We ran SevenNet-l3i5 (machine-learned potential) on AuAg3In2 (Pm) (remark: without LO-TO splitting) and found that its maximum zone-center phonon frequency (no LO-TO splitting) is 131 1/cm.

When tetragonal Ti3Mn2Fe (#123) is calculated with r²SCAN (remark: doubtful), the net magnetization is 0.35 Bohr magnetons per atom.

When hexagonal LaIr3Pt2 (#191) is calculated with MACE-MPA-0 (machine-learned potential), the bulk modulus B_0 is 208 GPa.

In experiments on ZrSiO4 (I41/amd), the volume is 10.90 Å³/atom (diffraction). We ran rMS-RPBEl on tetragonal ZrSiO4 (#119) and found that its V/N is 23.7 Å^3/atom.

We ran r²SCAN on monoclinic TiVSi2 (#10) and found that its ΔH_f is -0.41 eV atom⁻¹.

We ran GGA-PBEsol on Cu2Ga (P-3m1) and found that its bulk modulus B_0 is 141 GPa.

Experimentally, CuNbO3 (C2/m) has a volume of 13.54 Å³/atom (diffraction). We ran r²SCAN on monoclinic CuNbO3 (#12) and found that its V/N is 13.8 Å^3/atom.

We ran GGA-PBEsol on tetragonal SrNiSi (#129) (+1% (001) biaxial strain, out-of-plane dimension fixed) and found that its lowest q = 0 optical phonon frequency ν_opt (minus sign if imaginary) is 81.71 1/cm.

We ran optB86b-vdW on orthorhombic Cs2Na2PoTe (#74) (remark: doubtful: it includes the strain energy of another functional's geometry) and found that its enthalpy of mixing ΔH_mix from the P4/nmm end members CsNaPo and CsNaTe is 1.518 meV/atom.

When rhombohedral Ta2PtAg3 (#166) is calculated with RPA@r²SCAN, the ΔH_f is 0.45 eV atom⁻¹.

When orthorhombic GeSi7 (#25) (ε_[001] = +2%, uniaxial) is calculated with r²SCAN, the calculated E_gap is 0.61 eV.

We ran GGA-PBEsol on orthorhombic TiCr3 (#71) and found that its density of states N(E) averaged over approximately E_F ± 0.2 eV is 0.840 states/eV per atom and its mean magnitude of the group velocity on the Fermi surface is 3.562 10⁵ m/s.

When LiSiNO (Pmmn) is calculated with SCAN+rVV10, the ΔH_f is -1.92 eV atom⁻¹.

We ran GGA-PBEsol on Ta2TiMoP4 (Pmm2) (remark: doubtful) and found that its dimensionless electron–phonon coupling λ_el-ph is 0.101 and its electronic MFP λ_e (T = 300 K) is 20.11 nm.

When hcp Al (ε_[0001] = +0.8%, uniaxial) is calculated with r²SCAN (remark: without LO-TO splitting), the maximum zone-center phonon frequency (no LO-TO splitting) is 329 1/cm.

Measurements on InP (F-43m) at ambient pressure find a band gap of 1.35 eV (300 K). We ran HSE on InP (I4/m) (at 1 GPa) and found that its calculated E_gap is 0.00 eV.

When tetragonal Pb2CrO4 (#139) is calculated with LDA, the density of states N(E) averaged over approximately E_F ± 0.2 eV is 0.410 states/eV per atom, the electron spin polarization in an energy window around E_F is 90.80 % and the largest local spin magnetic moment μ_spin is 1.769 μB.

We ran r²SCAN on In6NP2As3 (P3m1) (-2% biaxial strain in the (0001) plane) and found that its ΔE vs. the undeformed cell is 8.677 meV/atom and its average in-plane stress (tensile positive) is -2.818 GPa.

We ran r²SCAN on TaMo5 (Cmmm) (-1% biaxial strain in the (001) plane) and found that its lowest q = 0 optical phonon frequency ν_opt (minus sign if imaginary) is 161.9 1/cm.

Measurements on unstrained AlNbO4 (C2/m) find a static permittivity of 12 (ceramic, microwave frequency). When monoclinic AlNbO4 (+2% (001) biaxial strain) is calculated with r²SCAN, the low-frequency dielectric constant is 14.7.

When GaAl5Sb3As3 (P3m1) is calculated with GGA-PBEsol (remark: without LO-TO splitting), the maximum zone-center phonon frequency (no LO-TO splitting) is 354 1/cm.

We ran r²SCAN on tetragonal BaCdPt2Al (#119) and found that its crystallographic density D_x is 9.839 g/cm3, its average nearest-neighbor distance ⟨d_NN⟩ is 2.823 Å, its unit-cell parameter a is 4.406 Å, its c is 11.59 Å and its average distance from the Al site to its 8 nearest neighbors is 2.897 Å.

When monoclinic LiPbBr3 (#11) is calculated with SevenNet-0 (machine-learned potential), the ΔH_f is -1.29 eV atom⁻¹.

We ran r²SCAN on SrFeIrP2 (I-4m2) (remark: without LO-TO splitting) and found that its maximum zone-center phonon frequency (no LO-TO splitting) is 409 1/cm.